WS2, sheet; DFT (PBE); lattice constant a: 3.186 Å; mean distance to the nearest neighbour: 2.420 Å; height between the outermost atoms: 3.146 Å
Cd1 Se6 Si1 W6 in P-6; GFN1-xTB (tight binding); theoretical band gap: 0.0 eV
Ce2 O6 Zr1 in Immm, under biaxial strain of +1.5% in the (100) plane, other dimensions fixed; DFT (PBE) (remark: doubtful); hole mass (harmonic mean over directions): 1.637 m_e
CsOs2O6 in Fd-3m, at 9 GPa; DFT (r2SCAN); volume: 14 Å³ per atom
ordered W0.5Mo0.5SSe in P-6m2, biaxial ε_∥ = +1%, (0001) plane; B3PW91; theoretical band gap: 1.2 eV; vs measured: W0.5Mo0.5SSe (alloy, P63/mmc): optical gap = 1.74 eV (nanostructure, UV-Vis absorbance)
Re1 S2 Se2 Sn1 in P3m1; PBE+D3(BJ); volume: 21 Å³ per atom
O1 Sn1, two-dimensional structure, uniaxially strained by +3% along a shortest lattice vector, transverse dimensions unchanged; MS2; theoretical band gap: 3.2 eV
C2 Mo1 Si1 in P3m1; PET-OMat-S (machine-learned potential); shear modulus (Hill average): 61.00 GPa; Young's modulus (Hill average): 166.5 GPa; elastic constant C11: 294.0 GPa; elastic constant C12: 151.8 GPa; elastic constant C13: 142.9 GPa; elastic constant C33: 399.7 GPa
Ir2 Pb2 Tl1 in P-3m1, -1.2% uniaxial strain parallel to [0001]; DFT (PBEsol); volume: 21 Å³ per atom
Co1 Fe1 Ni5 Pt1 in P4/mmm; DFT (PBE); density of states within about 0.2 eV of the Fermi level: 1.182 states/eV per atom; spin polarisation near the Fermi level: -68.15 %; largest spin moment on one atom: 2.878 μB
Pb1 Se1 Te1 Zn1 in Fmmm, under 6 GPa; DFT (PBE); density of states within about 0.2 eV of the Fermi level: 0.443 states/eV per atom
ordered Sn0.625Ge0.375O in Imm2, biaxial ε_∥ = +0.75%, (001) plane; r²SCAN+rVV10; longest distance from Ge to its first shell of neighbours: 2.068 Å; strain normal to the (001) plane: -0.516 %
O6 Pb2 Sn1 Ti1 in I4/m; PET-MAD-S 1.6 (machine-learned potential); volume: 13 Å³ per atom
cubic CaF2; DFT (PBE); volume: 14 Å³ per atom; vs measured: volume = 13.59 Å³/atom (diffraction)
Cu1 I1, two-dimensional structure, uniaxial ΔL/L_0 = +1.5% along the in-plane direction orthogonal to a shortest lattice vector; HSEsol; electron affinity: 2.4 eV
ordered Hg0.5Mg0.5Se in P3m1; PET-OMat-S (machine-learned potential); formation energy: -0.7 eV per atom